DFT (LDA) run on MoOCl₂ [C2/m] finished: volume = 17.9 Å³ per atom
hybrid DFT (HSE06) run on RbInS₂ [C2/c] finished: volume = 30.5 Å³ per atom [expt.: volume = 29.33 Å³/atom (diffraction)]
optB88-vdW run on BaSn₂S₅ [Pccn] finished: volume = 25.8 Å³ per atom [expt.: volume = 25.21 Å³/atom (293 K, diffraction)]
PBE0 run on antifluorite Be₂C finished: volume = 6.7 Å³ per atom [expt.: volume = 6.77 Å³/atom (diffraction)]
r²SCAN+D4 run on zircon-type HoPO₄ finished: volume = 11.7 Å³ per atom [expt.: volume = 11.86 Å³/atom (diffraction)]
revPBE+D3 run on rock-salt AgBr [Fm-3m] finished: volume = 23.3 Å³ per atom [expt.: volume = 24.04 Å³/atom (diffraction)]
B3LYP run on euclase (BeAlSiO₄(OH)) finished: volume = 8.8 Å³ per atom [expt.: volume = 8.67 Å³/atom (diffraction)]
PBE0 run on Y5Si3 [P63/mcm] finished: volume = 24.6 Å³ per atom
MS2 run on B2 TiOs [Pm-3m] finished: volume = 14.4 Å³ per atom [expt.: volume = 14.61 Å³/atom (diffraction)]
LAK run on chalcopyrite MgSiP2 [I-42d] finished: volume = 21.0 Å³ per atom [expt.: volume = 20.65 Å³/atom (diffraction)]
PBEsol, at 300 K with vibrations, on the crystal relaxed again in that run on Fe₃P [I-4] finished: volume = 10.8 Å³ per atom
PBE0 run on TlTaS₃ [Pnma] finished: volume = 24.1 Å³ per atom [expt.: volume = 22.97 Å³/atom (diffraction)]
AM05 run on LuAu₂ [I4/mmm] finished: volume = 19.3 Å³ per atom
AM05 run on Ga₄SnS₇ [Pc] finished: volume = 23.4 Å³ per atom [expt.: volume = 22.91 Å³/atom (293 K, diffraction)]
r²SCAN+D3 run on Cs₂PdSe₈ [I4₁/acd] finished: volume = 33.1 Å³ per atom
hybrid DFT (HSE06) run on alpha-YAl₃ finished: volume = 19.6 Å³ per atom
PBE0 run on rock salt TmTe [Fm-3m], 4f electrons in the valence finished: volume = 33.0 Å³ per atom [expt.: volume = 27.67 Å³/atom (diffraction)]
r²SCAN+rVV10 run on beta-UO₃ (remark: it relaxed far from the starting structure) finished: volume = 14.3 Å³ per atom [expt.: UO3 (Pm-3m): volume = 18.06 Å³/atom (diffraction)]
r²SCAN+D3 run on tetragonal zircon BiVO₄ finished: volume = 14.2 Å³ per atom [expt.: volume = 14.63 Å³/atom (diffraction)]
B3LYP run on Ba₄Ag₃Ge₂₀ [Pm-3n] finished: volume = 25.4 Å³ per atom [expt.: volume = 23.59 Å³/atom (diffraction)]
SCAN run on Cr23C6 [Fm-3m] finished: volume = 10.2 Å³ per atom [expt.: volume = 10.41 Å³/atom (diffraction)]
vdW-DF2 run on SrAuSi₃ [I4mm] finished: volume = 21.6 Å³ per atom
optB88-vdW run on 1T-CrTe₂ finished: volume = 26.1 Å³ per atom
DFT (LDA) run on 1T-TiSe₂ [P-3m1] finished: volume = 19.8 Å³ per atom [expt.: volume = 21.80 Å³/atom (diffraction)]
AM05 run on CsOH [Cmc2₁] finished: volume = 18.5 Å³ per atom
LAK run on SrO₂ [I4/mmm] finished: volume = 14.3 Å³ per atom [expt.: volume = 13.76 Å³/atom (diffraction)]
DFT (r2SCAN) run on Lu₅Si₃ [P6₃/mcm] finished: volume = 22.2 Å³ per atom [expt.: volume = 22.35 Å³/atom (diffraction)]
r²SCAN+D3 run on natrotantite (Na₂Ta₄O₁₁) finished: volume = 11.9 Å³ per atom [expt.: volume = 11.99 Å³/atom (diffraction)]
DFT (LDA) run on alpha′-NaV₂O₅ finished: volume = 11.2 Å³ per atom [expt.: volume = 12.25 Å³/atom (295 K, diffraction)]
rev-vdW-DF2 run on B1 YbAs finished: volume = 23.9 Å³ per atom [expt.: volume = 23.12 Å³/atom (diffraction)]
revPBE run on monazite-type SrSeO₄ finished: volume = 16.0 Å³ per atom [expt.: volume = 14.52 Å³/atom (diffraction)]
DFT (r2SCAN) run on rynersonite (CaTa₂O₆) finished: volume = 12.4 Å³ per atom [expt.: volume = 12.41 Å³/atom (diffraction)]